How well do first-principles methods describe Gd3Cu4Sn4 (Immm)?

Volume
- lab: 20.82 Å³/atom (diffraction)
- calculated, r²SCAN: 20.91 Å³/atom